DFT results

PbMn<sub>6</sub>Te<sub>7</sub> (R3m) by PBEsol (remark: doubtful) → cell volume per atom 31.9 Å^3/atom
ScGa (Pnma) by r2SCAN-L → cell volume per atom 19.7 Å^3/atom [measured: ScGa (Cmcm): volume 19.98 Å³/atom (diffraction)]
W<sub>5</sub>VN<sub>6</sub> (P3m1) by HSE06 → cell volume per atom 11.3 Å^3/atom
Ca<sub>2</sub>TiSnPN<sub>3</sub> (Pm) by MACE-MPA-0 (machine-learned potential) → cell volume per atom 14.9 Å^3/atom